SnS₂ [I4̄2d]
functional: optB88-vdW
remark: doubtful: it relaxed to a cell whose proportions differ from the given one's by over 8%; without LO-TO splitting
highest phonon wavenumber at q = 0 (without LO–TO splitting): 321 cm^-1
expt.: SnS2 (P-3m1): highest zone-centre phonon = 339 cm⁻¹ (single crystal, room-temperature far-infrared reflectivity)

HgGaO₂ [Cmmm]
functional: SevenNet-l3i5 (machine-learned potential)
remark: without LO-TO splitting
highest phonon wavenumber at q = 0 (without LO–TO splitting): 646 cm^-1

Mg₃WO₆ [R3̄]
functional: PET-MAD-S 1.6+D3(BJ) (machine-learned potential)
remark: without LO-TO splitting
highest phonon wavenumber at q = 0 (without LO–TO splitting): 867 cm^-1

AlCd2 [I4/mmm]
functional: DFT-PBE
remark: without LO-TO splitting
highest phonon wavenumber at q = 0 (without LO–TO splitting): 244 cm^-1

CaGa₂P₂ [P6₃/mmc]
functional: PBE+D3
remark: without LO-TO splitting
highest phonon wavenumber at q = 0 (without LO–TO splitting): 323 cm^-1

CdZn₃S₄ [P3m1]
functional: DFT (r2SCAN)
remark: without LO-TO splitting
highest phonon wavenumber at q = 0 (without LO–TO splitting): 344 cm^-1

MgZnSi₂O₆ [Cm]
functional: MACE-MPA-0 (machine-learned potential)
remark: without LO-TO splitting
highest phonon wavenumber at q = 0 (without LO–TO splitting): 976 cm^-1

B20 RuSi, +1.5% biaxial strain in the (001) plane
functional: CHGNet 0.3.0 (machine-learned potential)
remark: without LO-TO splitting
highest phonon wavenumber at q = 0 (without LO–TO splitting): 190 cm^-1

ZrTiSiGe [Pm]
functional: PET-OMAD-S (machine-learned potential)
remark: without LO-TO splitting
highest phonon wavenumber at q = 0 (without LO–TO splitting): 346 cm^-1

C, 2D form
functional: rSCAN
remark: without LO-TO splitting
highest phonon wavenumber at q = 0 (without LO–TO splitting): 1612 cm^-1

MgZnSn₂O₆ [R3]
functional: SevenNet-0 (machine-learned potential)
remark: without LO-TO splitting
highest phonon wavenumber at q = 0 (without LO–TO splitting): 585 cm^-1

Mg₃S₂Se [P3̄m1], -2% biaxial strain in the (11-20) plane
functional: DFT (LDA)
remark: without LO-TO splitting
highest phonon wavenumber at q = 0 (without LO–TO splitting): 383 cm^-1

wurtzite GaAs [P6₃mc], +2.4% biaxial strain in the (0001) plane
functional: DFT (LDA)
remark: without LO-TO splitting
highest phonon wavenumber at q = 0 (without LO–TO splitting): 265 cm^-1
expt.: GaAs (P63mc): highest zone-centre phonon = 267 cm⁻¹ (nanostructure, Raman scattering at room temperature)

Ti₂MoGeSi₅ [Cm]
functional: PET-OMat-S (machine-learned potential)
remark: without LO-TO splitting
highest phonon wavenumber at q = 0 (without LO–TO splitting): 364 cm^-1

NaAu₃Se₂ [P3̄m1]
functional: DFT-PBE
remark: without LO-TO splitting
highest phonon wavenumber at q = 0 (without LO–TO splitting): 234 cm^-1

rock-salt LaSb, +2% biaxial strain in the (001) plane
functional: DFT-PBE
remark: without LO-TO splitting
highest phonon wavenumber at q = 0 (without LO–TO splitting): 124 cm^-1